{"compound": "NiZrSi2", "space_group": "Pmn21, #31", "system": "biaxial ε_∥ = -0.5%, (010) plane", "method": "DFT (PBEsol)", "a [Å]": 3.826, "b lattice parameter [Å]": 5.667, "length of lattice vector c [Å]": 5.154, "crystal density [g/cc]": 6.125, "nearest-neighbor distance averaged over all atoms [Å]": 2.437, "min. Ni–1NN distance [Å]": 2.340}
{"compound": "TiAg2BaSe4", "space_group": "I222, #23", "system": "biaxial ε_∥ = +2%, (001) plane", "method": "DFT (PBEsol)", "a [Å]": 6.746, "b lattice parameter [Å]": 7.638, "length of lattice vector c [Å]": 8.238, "crystal density [g/cc]": 5.609, "nearest-neighbor distance averaged over all atoms [Å]": 2.559, "min. Se–1NN distance [Å]": 2.406}
{"compound": "Zn2CaP2", "space_group": "P-3m1, #164", "method": "DFT (PBEsol)", "a [Å]": 3.986, "length of lattice vector c [Å]": 6.735, "crystal density [g/cc]": 4.172, "nearest-neighbor distance averaged over all atoms [Å]": 2.506, "min. P–1NN distance [Å]": 2.408, "maximum distance from P to its first-shell neighbors [Å]": 2.500, "observed": "a = 4.038, c = 6.836 Å (trigonal P-3m1 Zintl phase, powder X-ray diffraction refinement)"}
{"compound": "rutile-type magnesium fluoride", "system": "biaxial ε_∥ = -1.5%, (001) plane", "method": "DFT (PBE)", "a [Å]": 4.614, "length of lattice vector c [Å]": 3.114, "crystal density [g/cc]": 3.121, "nearest-neighbor distance averaged over all atoms [Å]": 1.980, "min. F–1NN distance [Å]": 1.980, "maximum distance from F to its first-shell neighbors [Å]": 2.017, "observed": "unstrained MgF2 (P42/mnm): density 3.148 g/cm³ (theoretical density); unstrained MgF2 (sellaite, rutile type, P42/mnm): a = 4.621, c = 3.05 Å (291 K, X-ray diffraction)"}
{"compound": "ZnMgO2", "space_group": "Cmmm, #65", "system": "starting from Cmmm polymorph 1", "method": "DFT (PBE)", "a [Å]": 7.881, "b lattice parameter [Å]": 7.887, "length of lattice vector c [Å]": 3.302, "crystal density [g/cc]": 3.937, "nearest-neighbor distance averaged over all atoms [Å]": 1.971, "minimum distance from Zn to any other atom [Å]": 1.984}
{"compound": "Ge2TeSe", "system": "two-dimensional structure", "method": "DFT (PBE)", "a [Å]": 4.107, "b lattice parameter [Å]": 4.374, "nearest-neighbor distance averaged over all atoms [Å]": 2.625, "thickness d from the bottommost to the topmost atom [Å]": 2.825, "min. Se–1NN distance [Å]": 2.528, "maximum distance from Se to its first-shell neighbors [Å]": 2.686}
{"compound": "Ba2CuTlO5", "space_group": "P4/mmm", "system": "+2% biaxial strain in the (001) plane", "method": "DFT (PBE)", "a [Å]": 3.917, "length of lattice vector c [Å]": 9.598, "crystal density [g/cc]": 7.022, "nearest-neighbor distance averaged over all atoms [Å]": 2.247, "min. Ba–1NN distance [Å]": 2.710, "maximum distance from Ba to its first-shell neighbors [Å]": 2.864, "observed": "unstrained Ba2CuTlO5 (Tl1201, P4/mmm): a = 3.822 Å (oxygen-deficient)"}
{"compound": "C54-titanium disilicide", "system": "biaxial ε_∥ = +1%, (001) plane", "method": "DFT (PBEsol)", "a [Å]": 4.806, "b lattice parameter [Å]": 8.259, "length of lattice vector c [Å]": 8.481, "crystal density [g/cc]": 4.106, "nearest-neighbor distance averaged over all atoms [Å]": 2.527, "min. Ti–1NN distance [Å]": 2.539, "observed": "TiSi2 (Fddd): a = 4.8, b = 8.27, c = 8.55 Å (quoted from Rosenkranz and Frommeyer, on the paper's own axes); unstrained TiSi2 (C54, Fddd): density 4.04 g/cm³"}
{"compound": "GaLiCs2H4F2", "space_group": "C2/m, #12", "method": "DFT (PBEsol)", "a [Å]": 10.62, "b lattice parameter [Å]": 6.020, "length of lattice vector c [Å]": 4.957, "crystal density [g/cc]": 4.031, "nearest-neighbor distance averaged over all atoms [Å]": 2.047, "lattice angle β of the conventional cell [deg]": 90.86}
{"compound": "GeSc2Se2Te2", "space_group": "I-4m2", "system": "-2.4% biaxial strain in the (001) plane", "method": "r2SCAN meta-GGA", "a [Å]": 5.638, "length of lattice vector c [Å]": 11.07, "crystal density [g/cc]": 5.433, "nearest-neighbor distance averaged over all atoms [Å]": 2.772, "min. Ge–1NN distance [Å]": 2.822, "maximum distance from Ge to its first-shell neighbors [Å]": 2.830}
{"compound": "CaH12O6Br2", "space_group": "P321, #150", "system": "+1% [0001] uniaxial strain", "method": "DFT (PBEsol)", "a [Å]": 7.989, "length of lattice vector c [Å]": 3.960, "crystal density [g/cc]": 2.336, "nearest-neighbor distance averaged over all atoms [Å]": 1.183, "min. Ca–1NN distance [Å]": 2.419, "maximum distance from Ca to its first-shell neighbors [Å]": 2.573, "observed": "unstrained CaH12O6Br2 (hexagonal, P321): density 2.295 g/cm³ (298 K); unstrained CaH12O6Br2 (P321): a = 8.164, c = 4.016 Å (diffraction)"}
{"compound": "Hg6CdCaS8", "space_group": "P-42m, #111", "method": "DFT (PBE)", "a [Å]": 6.027, "length of lattice vector c [Å]": 12.07, "crystal density [g/cc]": 6.107, "nearest-neighbor distance averaged over all atoms [Å]": 2.598, "min. Ca–1NN distance [Å]": 2.719, "maximum distance from Ca to its first-shell neighbors [Å]": 2.719}
{"compound": "Ni2TiSrSb2", "space_group": "R3m, #160", "method": "DFT (PBE)", "a [Å]": 4.308, "length of lattice vector c [Å]": 24.24, "crystal density [g/cc]": 6.346, "nearest-neighbor distance averaged over all atoms [Å]": 2.560}
{"compound": "Ruddlesden–Popper FeSr2O3F", "system": "biaxial ε_∥ = -0.5%, (001) plane", "method": "DFT (PBE)", "a [Å]": 3.859, "length of lattice vector c [Å]": 13.39, "crystal density [g/cc]": 4.965, "nearest-neighbor distance averaged over all atoms [Å]": 2.188, "min. F–1NN distance [Å]": 2.502, "maximum distance from F to its first-shell neighbors [Å]": 3.209, "observed": "unstrained FeSr2O3F (P4/nmm): a = 3.866, c = 13.177 Å"}
{"compound": "SnSiO4", "space_group": "C2221, #20", "system": "biaxial ε_∥ = -1%, (001) plane", "method": "DFT (PBEsol)", "a [Å]": 7.115, "b lattice parameter [Å]": 7.140, "length of lattice vector c [Å]": 7.496, "crystal density [g/cc]": 3.677, "nearest-neighbor distance averaged over all atoms [Å]": 1.694, "min. O–1NN distance [Å]": 1.644}
{"compound": "Mo2SSeTe2", "space_group": "P3m1, #156", "system": "biaxial ε_∥ = -1.5%, (0001) plane", "method": "PBE+D3(BJ)", "a [Å]": 3.292, "length of lattice vector c [Å]": 13.09, "crystal density [g/cc]": 7.543, "nearest-neighbor distance averaged over all atoms [Å]": 2.573, "min. Se–1NN distance [Å]": 2.539, "maximum distance from Se to its first-shell neighbors [Å]": 2.539}
{"compound": "MoWO6", "space_group": "P4/mmm, #123", "method": "DFT (PBE)", "a [Å]": 5.412, "length of lattice vector c [Å]": 3.827, "crystal density [g/cc]": 5.568, "nearest-neighbor distance averaged over all atoms [Å]": 1.911}
{"compound": "MoWSe4", "space_group": "P-3m1, #164", "method": "PBE+D3(BJ)", "a [Å]": 3.279, "length of lattice vector c [Å]": 25.51, "crystal density [g/cc]": 8.326, "nearest-neighbor distance averaged over all atoms [Å]": 2.532}
{"compound": "Ti2SO", "space_group": "Imm2, #44", "system": "+2% [100] uniaxial strain", "method": "DFT (PBEsol)", "a [Å]": 3.045, "b lattice parameter [Å]": 6.066, "length of lattice vector c [Å]": 5.290, "crystal density [g/cc]": 4.887, "nearest-neighbor distance averaged over all atoms [Å]": 2.255, "min. O–1NN distance [Å]": 2.224}
{"compound": "Rb2SrPbBr6", "space_group": "P21/c", "method": "DFT (PBE)", "a [Å]": 11.63, "b lattice parameter [Å]": 8.093, "length of lattice vector c [Å]": 8.489, "crystal density [g/cc]": 3.929, "nearest-neighbor distance averaged over all atoms [Å]": 3.140, "lattice angle β of the conventional cell [deg]": 90.48}
{"compound": "TiZrGe2Si2", "space_group": "P2, #3", "method": "r2SCAN meta-GGA", "a [Å]": 5.048, "b lattice parameter [Å]": 8.658, "length of lattice vector c [Å]": 5.110, "crystal density [g/cc]": 5.820, "nearest-neighbor distance averaged over all atoms [Å]": 2.641, "lattice angle β of the conventional cell [deg]": 119.5}
{"compound": "BaPd2P2", "space_group": "P4/mmm", "system": "at 0.5 GPa", "method": "DFT (PBE)", "a [Å]": 4.292, "length of lattice vector c [Å]": 5.666, "crystal density [g/cc]": 6.556, "nearest-neighbor distance averaged over all atoms [Å]": 2.634, "min. P–1NN distance [Å]": 2.402, "maximum distance from P to its first-shell neighbors [Å]": 2.459, "observed": "BaPd2P2 (CeMg2Si2 type, P4/mmm) at ambient pressure: a = 4.256, c = 5.647 Å (powder)"}
{"compound": "TiHfN2", "space_group": "C2/m, #12", "method": "r2SCAN meta-GGA", "a [Å]": 5.380, "b lattice parameter [Å]": 9.336, "length of lattice vector c [Å]": 5.380, "crystal density [g/cc]": 9.945, "nearest-neighbor distance averaged over all atoms [Å]": 2.177, "lattice angle β of the conventional cell [deg]": 109.4}
{"compound": "ZnCdSSe", "space_group": "Pmm2, #25", "method": "DFT (PBEsol)", "a [Å]": 4.003, "b lattice parameter [Å]": 4.054, "length of lattice vector c [Å]": 5.787, "crystal density [g/cc]": 5.107, "nearest-neighbor distance averaged over all atoms [Å]": 2.420, "min. Cd–1NN distance [Å]": 2.524}
{"compound": "Mg3SeTe2", "space_group": "P3m1, #156", "system": "biaxial ε_∥ = +1%, (0001) plane", "method": "DFT (PBEsol)", "a [Å]": 4.475, "length of lattice vector c [Å]": 10.79, "crystal density [g/cc]": 3.611, "nearest-neighbor distance averaged over all atoms [Å]": 2.685, "min. Mg–1NN distance [Å]": 2.571, "maximum distance from Mg to its first-shell neighbors [Å]": 2.788}
{"compound": "AlGa2P3", "space_group": "Imm2, #44", "method": "DFT (PBE)", "a [Å]": 3.896, "b lattice parameter [Å]": 11.68, "length of lattice vector c [Å]": 5.505, "crystal density [g/cc]": 3.437, "nearest-neighbor distance averaged over all atoms [Å]": 2.382, "min. Al–1NN distance [Å]": 2.381}
{"compound": "silver tantalate", "space_group": "R-3c, #167", "system": "+1.5% [0001] uniaxial strain", "method": "DFT (PBEsol)", "a [Å]": 5.449, "length of lattice vector c [Å]": 14.03, "crystal density [g/cc]": 9.305, "nearest-neighbor distance averaged over all atoms [Å]": 2.066, "min. Ta–1NN distance [Å]": 1.995, "maximum distance from Ta to its first-shell neighbors [Å]": 1.995, "observed": "unstrained AgTaO3 (perovskite type): density 9.244 g/cm³ (X-ray cell volume)"}
{"compound": "WHfO5", "space_group": "I4mm, #107", "system": "at a pressure of 20 GPa", "method": "DFT (PBEsol)", "a [Å]": 5.204, "length of lattice vector c [Å]": 7.100, "crystal density [g/cc]": 7.640, "nearest-neighbor distance averaged over all atoms [Å]": 1.817, "avg. NN distance at the Hf site (5 neighbors) [Å]": 1.961}
{"compound": "Ca4CI4", "space_group": "I4/mmm, #139", "system": "at a pressure of 1.5 GPa", "method": "r2SCAN meta-GGA", "a [Å]": 5.351, "length of lattice vector c [Å]": 18.05, "crystal density [g/cc]": 4.368, "nearest-neighbor distance averaged over all atoms [Å]": 2.912, "min. I–1NN distance [Å]": 3.258, "maximum distance from I to its first-shell neighbors [Å]": 3.303}
{"compound": "VFe2Sr3O8", "space_group": "P1, #1", "method": "PBE+U", "a [Å]": 5.554, "b lattice parameter [Å]": 5.657, "length of lattice vector c [Å]": 11.87}
{"compound": "scandium aluminate", "space_group": "Pm-3m, #221", "method": "DFT-LDA", "a [Å]": 3.580, "crystal density [g/cc]": 4.341, "nearest-neighbor distance averaged over all atoms [Å]": 1.938, "observed": "ScAlO3 (perovskite, Pnma): density 4.28 g/cm³"}
{"compound": "GeSi3C4", "space_group": "R3m, #160", "method": "DFT (PBEsol)", "a [Å]": 2.934, "length of lattice vector c [Å]": 35.09, "crystal density [g/cc]": 3.902, "nearest-neighbor distance averaged over all atoms [Å]": 1.832}